When the (11-20) surface of CdS<sub>2</sub>SeZn<sub>2</sub> (R3m) (5.9 Å thick) is calculated with GW (G₀W₀@PBEsol), the theoretical lowest direct bandgap is 3.882 eV.
When Cd<sub>6</sub>Hg<sub>4</sub>SbSe<sub>11</sub>Zn<sub>2</sub> (Cm) is calculated with hybrid DFT (HSE06) (remark: doubtful), the largest atomic spin magnetic moment is 0.000 Bohr magnetons.
We ran DFT (LDA) on GeLaNNi (P4/nmm) and found that its electronic density of states near the Fermi level (within about 0.2 eV) is 0.508 states/eV per atom.
We ran TASK on the (100) surface of N<sub>7</sub>Sc<sub>5</sub>Y<sub>2</sub> (C2/m) (10.2 Å thick) and found that its ionization energy is 2.43 eV.
We ran DFT (r2SCAN) on Al<sub>2</sub>Ca<sub>3</sub>Si<sub>2</sub> (Immm) and found that its volume per atom is 24.5 Å³ per atom. In the lab, it shows a volume of 23.85 Å³/atom (diffraction).
When ordered AgGaSe<sub>1.5</sub>Te<sub>0.5</sub> (C2) is calculated with TASK, the theoretical width of the largest electronic gap close to E<sub>F</sub> is 1.409 eV and the theoretical gap between the highest occupied and lowest unoccupied levels is 1.409 eV.
We ran mTASK on Bi on the Ca site in CaO (on 1 of 16 sublattice sites) and found that its total spin magnetic moment of the cell is 1 Bohr magnetons and its largest atomic spin magnetic moment is 0.389 Bohr magnetons.
We ran hybrid DFT (HSE06) on Zr6MoWN12 (Cm) and found that its mean nearest-neighbour (NN) distance of tungsten for a coordination number of 4 is 1.853 Å and its mean nearest-neighbour (NN) distance of molybdenum for a coordination number of 4 is 1.841 Å.
When a neutral vacant Hf site (site 1 of 2) in Al<sub>3</sub>C<sub>3</sub>Hf<sub>4</sub>Nb<sub>2</sub> (C2/c) (periodic cell with 24 atoms) is calculated with DFT (PBEsol), the electronic density of states near the Fermi level (within about 0.4 eV) is 0.447 states/eV per atom.
We ran HSE03 on a neutral Zr-on-In antisite defect in CInNZr<sub>3</sub> (P-3m1) (periodic cell with 36 atoms) and found that its electronic density of states near the Fermi level (within about 0.4 eV) is 0.373 states/eV per atom.
We ran HSE12s on the (11-20) surface of RbAmO2F2 (R-3m) (4.2 Å film) and found that its ionization energy is 6.62 eV.
When the (110) surface of GeHgSb<sub>2</sub> (I-42d) (4.5 Å thick) is calculated with DFT (r2SCAN), the theoretical lowest direct bandgap is 0.597 eV.
We ran HISS on the (010) surface of CuHgIS (Pna2<sub>1</sub>) (8.3 Å thick) and found that its theoretical bandgap is 2.52 eV.
We ran hybrid DFT (HSE06) on a neutral vacant O site (site 9 of 12) in MoO<sub>3</sub> (P1) (Mo-rich environment, 32 atoms per supercell) (remark: doubtful: it includes the strain energy of another functional's geometry) and found that its E<sub>f</sub> is 1.23 eV.
We ran hybrid DFT (HSE06) on the (001) surface of NaCl-type CeSb (9.4 Å thick) and found that its theoretical bandgap is 0.00 eV. Experiment gives bulk CeSb (Fm-3m) a band gap of 0 eV (a metal, no gap).
We ran DFT (PBEsol) on the (11-20) surface of ordered Al<sub>0.5</sub>Ga<sub>0.5</sub>N (P3m1) (6.3 Å thick) and found that its surface energy per unit area is 2.11 J/m^2.
We ran MS1 on a neutral Al-on-Ag antisite defect (site 3 of 4) in Ag<sub>8</sub>Al<sub>3</sub> (C2/m) (periodic cell with 33 atoms) and found that its electronic density of states near the Fermi level (within about 0.4 eV) is 0.256 states/eV per atom.
When a neutral vacant Mg site (site 2 of 2) in GeMg<sub>2</sub>O<sub>4</sub> (R-3) (periodic cell with 42 atoms) is calculated with DFT (r2SCAN), the mean radial displacement of the defect's first coordination shell (positive outward) is 0.550 Å and the maximum host-atom displacement is 1.288 Å.
When a (10-10) thin film of BRu (~12 Å thick, outermost B replaced by P) is calculated with DFT (PBEsol), the electronic density of states near the Fermi level (within about 0.2 eV) is 0.377 states/eV per atom.
We ran rev-vdW-DF2 on Al<sub>2</sub>La<sub>4</sub>Zn (R-3m) (remark: doubtful: it includes the strain energy of another functional's geometry) and found that its formation energy from the elements is -0.25 eV atom⁻¹.
We ran r2SCAN+SOC on the (110) surface of GaHf<sub>2</sub>Zn<sub>2</sub> (Cmmm) (12.0 Å thick) and found that its surface energy per unit area is 2.16 J/m^2.
When Nb<sub>6</sub>Ta<sub>5</sub>Ti (Immm) is calculated with DFT (r2SCAN), the formation energy from the elements is 0.02 eV atom⁻¹.
We ran BEEF-vdW on Na on the Si site in Si<sub>2</sub>Y (P6/mmm) (2.78% Na doping) and found that its electronic density of states near the Fermi level (within about 0.4 eV) is 0.516 states/eV per atom.
When Ag<sub>2</sub>InMg<sub>8</sub> (Imm2) is calculated with DFT (r2SCAN), the formation energy from the elements is -0.10 eV atom⁻¹.
When Cd<sub>2</sub>Pb<sub>2</sub>S<sub>5</sub>Sn (Cm) is calculated with PET-MAD-S 1.6+D3(BJ) (machine-learned potential) (remark: doubtful: the cell and its end members may not have kept one structure), the alloy formation enthalpy from the C2/m parent compounds Pb<sub>3</sub>Cd<sub>2</sub>S<sub>5</sub> and Sn<sub>3</sub>Cd<sub>2</sub>S<sub>5</sub> is -0.234 meV atom⁻¹.
When Br<sub>6</sub>HgInTl (P312) is calculated with SevenNet-l3i5 (machine-learned potential), the formation energy from the elements is -0.81 eV atom⁻¹.
We ran hybrid DFT (HSE06) on the (101) surface of rutile SnO2 (P42/mnm) (10.7 Å film) and found that its theoretical lowest direct bandgap is 2.272 eV. In the lab, bulk SnO2 (P42/mnm) shows a band gap of 3.6 eV (0 K).
When Mn substituting for Zn (site 3 of 4) in MgZn2O3 (Amm2) (1 in 8) is calculated with hybrid DFT (HSE06) (remark: doubtful), the theoretical width of the largest electronic gap close to E<sub>F</sub> is 1.552 eV. When MgZn2O3 (alloy, P63mc) is measured, the band gap is 3.99 eV (film, optical transmission).
When a (100) thin film of Au<sub>2</sub>CaSi<sub>2</sub> (film thickness ~11 Å) is calculated with DFT (LDA), the WF is 4.55 eV.
When CoPt<sub>2</sub>Rh (R-3m) is calculated with MACE-MPA-0 (machine-learned potential), the volume per atom is 14.4 Å³ per atom.
When a sheet of 2H-SnS2 (P-3m1) (1 layer) is calculated with PBEsol+D3, the ionization energy is 6.67 eV. Experimentally, SnS2 (P-3m1) has an ionisation energy of 6.44 eV (single crystal, 300 K, slight surface contamination, possible band bending, XPS).
When the (001) surface of CoPtSi<sub>2</sub> (P2<sub>1</sub>) (9.4 Å thick) is calculated with DFT (r2SCAN), the electronic density of states near the Fermi level (within about 0.2 eV) is 0.540 states/eV per atom.